Calculated properties

When YWF$_{6}$ in Fm$\bar{3}$m, #225 is calculated with HSE, the density of states within about 0.2 eV of the Fermi energy is 1.552 states/eV per atom.
When Rb$_{2}$WOCl$_{5}$ in I4mm, #107 is calculated with r²SCAN, the lattice parameter a is 6.981 Å, the unit-cell parameter c is 9.995 Å, the volumetric mass density is 3.736 g/cm³ and the mean nearest-neighbour distance is 2.501 Å.
When BaMnSnSb in Cmcm, #63 is calculated with HSE, the heat of formation is -0.57 eV per atom.
When Cd$_{2}$HgS$_{2}$Te in Imm2, #44 is calculated with DFT-LDA, the heat of formation is -0.46 eV per atom.
We ran GGA-PBEsol on HfAu$_{2}$ in I4/mmm, #139 and found that its in-plane ρλ product is 19.86 10⁻¹⁶ Ω m² and its ρ$_{0λ}$ along c is 30.95 10⁻¹⁶ Ω m².
When TiPtAg in I4mm, #107 (using the TiNiAg cell parameters) is calculated with BLYP, the computed bandgap energy is 0.00 eV.
When CuGeSb in P2$_{1}$3, #198 is calculated with mBEEF, the average volume per atom is 18.9 Å^3/atom.
When CuS2Cl in C2221 is calculated with r2SCAN+D3(BJ) (remark: doubtful), the electron band mass is 0.40 m₀.
We ran vdW-DF2 on w-AlN (ε$_{biax}$ = -0.8% in the (11$\bar{2}$0) plane) and found that its average volume per atom is 11.0 Å^3/atom. Experiment gives unstrained AlN (P63mc) a volume of 10.43 Å³/atom (diffraction).
When VIr3 in Pm-3m is calculated with GGA-PBEsol, the incompressibility is 357 GPa.
We ran rVV10 on LiBO$_{2}$ in C2/c, #15 and found that its lowest optical-branch frequency at the BZ center (negative for an imaginary mode) is 143.6 cm^-1.
We ran GGA-PBEsol on SnGe2Si2 in Imm2 and found that its incompressibility is 70 GPa.
We ran rVV10 on HfZrS$_{3}$Se in Cm, #8 and found that its average volume per atom is 23.7 Å^3/atom.
We ran GGA-PBEsol on RbScGeBr$_{6}$ in P312, #149 and found that its heat of formation is -1.52 eV per atom.
We ran GGA-PBEsol on GaAl2N3 in I4/mmm (-1.6% biaxial strain in the (001) plane) (remark: doubtful) and found that its phonon thermal conductivity along the c-axis at room temperature is 21.84 W/(m K).
We ran BLYP on SrCa3Zn2 in P4mm and found that its c$_{33}$ is 39.00 GPa, its c$_{44}$ is 17.48 GPa, its Hill-averaged Poisson ratio is 0.263, its longitudinal sound velocity v$_{l}$ (polycrystalline) is 4.038 km/s, its S-wave velocity of the polycrystalline material is 2.289 km/s and its Debye temperature Θ$_{D}$ from the average sound velocity is 239.1 K.
We ran GGA-PBEsol on Sr$_{2}$Ag$_{3}$In in Cm, #8 (at a pressure of 1 GPa) and found that its lowest optical-branch frequency at the BZ center (negative for an imaginary mode) is 63.13 cm^-1.
When Cd$_{3}$SnSe$_{4}$ in I$\bar{4}$2m, #121 (-1% strain applied along the [100] axis) is calculated with HSEsol, the computed bandgap energy is 1.50 eV.
When Sc$_{3}$AlO in Cmmm, #65 is calculated with r²SCAN, the heat of formation is -1.54 eV per atom.
We ran r²SCAN on 2H-SiC (-1.5% strain applied along the [0001] axis) and found that its lattice parameter a is 3.078 Å, its unit-cell parameter c is 4.971 Å, its volumetric mass density is 3.264 g/cm³, its mean nearest-neighbour distance is 1.877 Å, its shortest bond length from C to its first coordination sphere is 1.877 Å and its largest C–ligand distance in the first coordination shell is 1.879 Å. Measurements on unstrained SiC (2H wurtzite, P63mc) find a density of 3.2 g/cm³ (single crystal, X-ray density, X-ray diffraction). Measurements on unstrained SiC (2H, P63mc) find a = 3.08 Å (approximate value).
We ran r²SCAN on ordered Zn$_{0.5}$Hg$_{0.5}$O in C2/c, #15 (ε$_{biax}$ = -1.5% in the (001) plane) and found that its largest Hg–ligand distance in the first coordination shell is 2.008 Å and its out-of-plane strain ε$_{⊥}$ for the (001) orientation is 2.297 %.
We ran WC on ZrNbN2 in Pmma and found that its density of states within about 0.2 eV of the Fermi energy is 0.450 states/eV per atom.
We ran r2SCAN+rVV10 on BaPdAs in P$\bar{6}$m2, #187 and found that its density of states within about 0.2 eV of the Fermi energy is 0.596 states/eV per atom and its Fermi velocity averaged over the Fermi surface is 4.656 10⁵ m/s.
When FeNi$_{7}$ in Fm$\bar{3}$m, #225 is calculated with r2SCAN+rVV10, the density of states within about 0.2 eV of the Fermi energy is 0.851 states/eV per atom, the spin polarisation in the vicinity of the Fermi level is -71.87 % and the maximum site-projected spin moment is 3.151 μB.